{"formula": "C8H9ClN4O", "sg": "P-1", "observed": "volume 9.90 Å³/atom (120 K, diffraction)", "xc": "r²SCAN+rVV10", "cell volume per atom [Å³/atom]": 9.5}
{"formula": "KNaWF6", "sg": "P-31c, trigonal", "xc": "r²SCAN+U", "cell volume per atom [Å³/atom]": 17.3}